First-principles data

formula; symmetry; theory; result; experiment
BSeBr; Cc, #9; r2SCAN+rVV10; formation energy -0.30 eV per atom; -
rock-salt NaCl; Fm-3m; r2SCAN+rVV10; formation energy -2.15 eV per atom; formation enthalpy = -411 kJ/mol (298 K, bomb calorimetry)
Na4PbSb2; R-3m; r2SCAN+rVV10; formation energy -0.44 eV per atom; -
rock-salt hafnium carbide; -; r2SCAN+rVV10; net magnetic moment 0.00 μB per atom; -
Ga₂GeO₅; C2/c, #15; DFT (r2SCAN); mean electron effective mass 0.26 electron masses; -
ε-indium monoselenide; P6̄m2, #187; r2SCAN+rVV10; "density-of-states mass of the electrons 0.12 mₑ; electron mass in the lightest direction 0.09 mₑ; electron mass in the heaviest direction 0.15 mₑ; electrons' distance to the next band at their edge 1.19 eV; density-of-states mass of the holes 0.67 mₑ; hole mass in the lightest direction 0.11 mₑ"; "InSe (3-layer polytype, R3m): hole mass = 0.73 m_e (in the basal plane, photoluminescence of acceptor levels); InSe (phase not stated): electron mass = 0.143 m_e"
Ir-Ga compound IrGa₂; Cmcm, #63; DFT-PBEsol; "mean linear thermal expansion at 300 K in the full quasi-harmonic approximation by PBEsol 10.8 10⁻⁶/K; share of the other modes' expansion at 300 K that stiffening modes cancel, by PBEsol 0.0 %; product of the bulk modulus at 0 K and the squared mean linear expansion at 300 K by PBEsol 18.2 J/(m³ K²)"; -
La-Ni-Pd-Al compound LaNiPdAl₅; Imm2, #44; DFT-PBEsol; formation energy -0.66 eV per atom; -
sodium platinum arsenide NaPtAs; P2₁/c, #14; DFT (r2SCAN); volume 20.8 Å³ per atom; -
PN₂H (phospham); R3, #146; r2SCAN+rVV10; "density 2.49 g/cm³; energy above competing phases 14 meV/atom; cohesive energy 4.38 eV/atom"; -
stannite-type CuMn₂InSe₄; -; hybrid DFT (HSE06); calculated band gap 1.90 eV; -
barium magnesium rhodium hydride BaMg₂RhH₈; R3̄m, #166; r2SCAN+rVV10; "least plasma energy over polarisations 2.30 eV; share of sunlight that a flat surface absorbs 73 %; plasmonic quality −ε1/ε2 at 633 nm 0.00; reflectance at 633 nm 13 %; transmittance of daylight through a film 10 nm thick 67 %; contrast of the reflectance between polarisations at 633 nm 17 points"; -
ScO(OH) (scandium oxyhydroxide); Cmc2₁, #36; r2SCAN+D4, at 0 K, by one route; spontaneous polarisation 23.0 μC/cm²; -
Sc3AuBe3Si2; P-6; DFT (r2SCAN); net magnetic moment 0.00 μB per atom; -
Ba3SrPb3Si; Imm2; DFT (r2SCAN); net magnetic moment 0.00 μB per atom; -
lead scandium selenide PbSc₂Se₄; Pnma, #62; hybrid DFT (HSE06); calculated least direct gap 2.21 eV; -